First-principles data

Compound & Symmetry & System & Functional & Remark & Result & lab value \\
\hline
rhombohedral BiScO$_3$ & R$\bar{3}$, #148 & - & r²SCAN & - & volume 16.2 Å³/atom & BiScO3 (C2): volume = 13.73 Å³/atom (diffraction) \\
rock-salt ThN & Fm-3m & - & r²SCAN & - & surface energy of the lowest termination of the easiest face 1.25 J/m²; work function of the lowest termination of the easiest face 2.23 eV & - \\
W31N48 & C2 & - & r²SCAN & - & volume 11.0 Å³/atom & - \\
rhombohedral Er$_2$GeI$_2$ & R$\bar{3}$m, #166 & - & optB86b-vdW & 4f moments left out & net magnetic moment 0.00 μB/atom & - \\
orthorhombic Co$_{15}$Ni$_2$Sn & Cmcm, #63 & - & a learned potential, harmonic, on a structure that the potential relaxed and DFT didn't & - & lowest optical phonon at Γ (negative if imaginary) by a learned potential 22 cm⁻¹; highest phonon at Γ without the LO shift by a learned potential 274 cm⁻¹; lowest phonon among the waves that double the cell (negative if imaginary) by a learned potential 7 cm⁻¹; most imaginary phonon (negative, or 0 if there is none) by a learned potential 0 cm⁻¹; top of the phonon spectrum by a learned potential 297 cm⁻¹; mean phonon frequency by a learned potential 188 cm⁻¹ & - \\
orthorhombic Ba$_3$TaF$_{11}$ & Cmcm, #63 & - & r²SCAN+rVV10 & - & calculated band gap 6.52 eV & - \\
ikunolite (Bi$_4$S$_3$) & - & (0001) surface plane & r²SCAN+D4 & - & surface energy 0.16 J/m2 & - \\
monoclinic Al$_2$Si$_2$O$_7$ & C2/c, #15 & - & r²SCAN & - & net magnetic moment 0.00 μB/atom & - \\